Simulation summary

HSE run on Ba2Zn2OSe2F2 (I4/mmm, #139) finished: lowest optical phonon at the zone centre (negative if imaginary) = 38.70 cm⁻¹
HSE06+D3(BJ) run on TiSn3S6Te2 (P3m1, #156), under uniaxial strain of -1.5% in the [11-20] direction finished: volume = 22.5 Å³ per atom
BLYP run on BaHgF4 (P4/mmm, #123) finished: lowest optical phonon at the zone centre (negative if imaginary) = 75.86 cm⁻¹
GGA-PBEsol run on LuCuSnS3 (P21/m, #11) finished: hole mass (harmonic mean over directions) = 0.620 m_e
PBEsol+DMFT run on CaCo2Si2 (I4/mmm, #139), under uniaxial strain of +2% in the [110] direction finished: largest lasting moment of a d shell in the paramagnet = 0.099 μB, largest instantaneous moment of a d shell = 1.355 μB, mass enhancement of the quasiparticles = 1.232
DD-r²SCANH+SOC run on tetradymite (Bi2Te2S) (R-3m, #166), -3% strain along [11-20], no Poisson relaxation finished: theoretical band gap = 0.31 eV [observed: unstrained Bi2Te2S (R-3m): band gap = 0.22 eV (polycrystal, from the Seebeck coefficient against temperature)]
r²SCAN+SOC run on MgScPt (Cmcm), -4.5% biaxial strain in the (001) plane finished: volume = 17.9 Å³ per atom
HSE run on Ba4Ca3ScSb4 (I-42m, #121) finished: theoretical band gap = 0.00 eV
r²SCAN+rVV10 run on SnGeBi2Te5 (R3m, #160), under uniaxial strain of +1.6% in the [1-100] direction finished: energy relative to the unstrained cell = 1.337 meV/atom, uniaxial stress, positive in tension = 0.813 GPa
MACE-MPA-0 (machine-learned potential) run on Ti3Ru4Cu (Pmmm) finished: bulk modulus = 222 GPa
PET-OMat-S (machine-learned potential) run on ZrNbAs (I4/mmm, #139) finished: elastic constant C44 = 63.87 GPa, Poisson's ratio (Hill average) = 0.356
rVV10 run on BiSbS3 (Pmn21, #31) finished: volume = 25.8 Å³ per atom
r²SCAN run on ordered Mg0.5Zn0.5S (I-42d, #122) finished: mean electronic relative permittivity = 4.507, long-wavelength refractive index (mean over directions) = 2.123, birefringence (extraordinary less ordinary index) = 0.015
HSE run on Ba2MgIn3 (Cm, #8), 1 GPa finished: density of states within about 0.2 eV of the Fermi level = 0.412 states/eV per atom
r²SCAN run on Si3Sn (Pm-3m) finished: volume = 18.1 Å³ per atom
LC-ωPBE run on In2GaAlP3Sb (Cm, #8), +2% (001) biaxial strain finished: theoretical band gap = 5.30 eV
SevenNet-0 (machine-learned potential) run on Rb2KIrO6 (Fm-3m, #225) finished: bulk modulus = 32 GPa
r²SCAN+rVV10 run on SrPbCu2O2Se2 (P3m1), on the lattice of SrPbCu2O2S2 finished: lowest optical phonon at the zone centre (negative if imaginary) = 39.71 cm⁻¹
PET-OMat-S (machine-learned potential) run on Zn4IrCu (I4/mmm, #139) finished: energy of formation = -0.21 eV per atom
LDA run on BaMgBiH (P3m1, #156) finished: energy of formation = -0.74 eV per atom
MACE-MPA-0 (machine-learned potential) run on ZnMg4Se2Te3 (I-4m2, #119) finished: volume = 30.4 Å³ per atom
HSE run on Ga3AlN2P2 (Cm, #8) finished: energy of formation = -0.43 eV per atom
PET-OMat-S (machine-learned potential) run on Ag2SnS2Te (Imm2) finished: energy of formation = -0.21 eV per atom
GGA-PBEsol run on W2CSi (Imm2, #44) finished: lowest optical phonon at the zone centre (negative if imaginary) = 155.5 cm⁻¹, electron-phonon coupling constant λ = 0.390, electrons' mean free path at 300 K = 6.878 nm